Simulation summary

Ta₄C₂SiGe (P-6m2) by rSCAN -> ΔEf -0.59 eV atom⁻¹
Li2TiTeO6 (Fm-3m) by MACE-MPA-0 (machine-learned potential) -> V/N 11.5 Å³ per atom
BaAg₄La (F-43m) by PBEsol (remark: doubtful) -> ρ(300 K) 238.7 μΩ cm
ScNb₂B₆ (P6/mmm) by PET-OMAD-S (machine-learned potential) -> Voigt–Reuss–Hill shear modulus 200.5 GPa, Hill-averaged Young's modulus 468.1 GPa, c11 540.2 GPa, c12 63.05 GPa, c13 147.8 GPa, c33 335.5 GPa
Au₁₀InSn (C2/m) by PET-OMat-S (machine-learned potential) -> V/N 18.8 Å³ per atom
Ta₆Nb (R-3) by r2SCAN -> cell length a 12.36 angstrom, c 2.864 angstrom, mass density 15.50 g cm⁻³, mean nearest-neighbour distance 2.847 angstrom
Ba₃HfZrTiO₉ (P3m1), (0001)-plane biaxial strain: -1% by HSE06+BSE -> binding energy E_bind of the lowest momentum-direct exciton 0.728 eV, lowest bright exciton energy 3.886 eV, BSE refractive index at 589 nm 2.229
L12 PtNi₃ by r2SCAN -> lowest zone-center optical phonon frequency (negative if imaginary) 151.9 1/cm
Na₃H₂At (I4/mmm), (001)-plane biaxial strain: -2% by MS-PBEl -> V/N 21.5 Å³ per atom
CaClI (C2/m), +1.5% uniaxial strain along [001] by rVV10 -> V/N 34.3 Å³ per atom
TiRuPt (P6₃/mmc) by r2SCAN -> mass density 12.89 g cm⁻³, mean nearest-neighbour distance 2.575 angstrom, cell length a 4.360 angstrom, c 5.382 angstrom, average distance from the Ru site to its 14 nearest neighbors 2.831 angstrom
ZrIrP (F-43m) by LDA -> V/N 17.4 Å³ per atom
In₂AlN₃ (I-4m2), (001)-plane biaxial strain: +0.75% by M06-HF -> calculated bandgap 7.78 eV
WMoPt₄ (P4/mmm), uniaxial [001] strain of +1.6% by optB88-vdW -> calculated bandgap 0.00 eV
heazlewoodite (Ni₃S₂) by HISS -> V/N 13.0 Å³ per atom; vs experimental value: volume 13.50 Å³/atom (diffraction)
CsCaAs (P4/nmm) by mBEEF -> ΔEf -0.98 eV atom⁻¹
CuIn₃N₂S₂ (P-4m2) by SevenNet-l3i5 (machine-learned potential) -> V/N 18.6 Å³ per atom
KMg₄Sb₃ (P4/mmm) by r2SCAN -> cell length a 4.694 angstrom, c 11.13 angstrom, mass density 3.397 g cm⁻³, mean nearest-neighbour distance 2.980 angstrom
Ba₄H₄AtCl₃ (I4mm) by SCAN+rVV10 -> ΔEf -1.74 eV atom⁻¹
Ba₂IrZnN (P4/mmm) by PBEsol -> V/N 24.4 Å³ per atom
B2 TiRu (Pm-3m) by LAK -> V/N 15.0 Å³ per atom; vs experimental value: volume 14.42 Å³/atom (diffraction)
Ga₇As₄Sb₃ (R3m), P = 8 GPa by MACE-MPA-0 (machine-learned potential) (remark: without LO-TO splitting) -> highest optical phonon frequency at Γ 280 1/cm
B1 ZnO by HSE06 -> calculated minimum direct band gap 3.960 eV; vs experimental value: ZnO (P63mc): band gap 3.2 eV (bulk)
CdSb₂ (Pna2₁) by PBEsol -> calculated bandgap 0.59 eV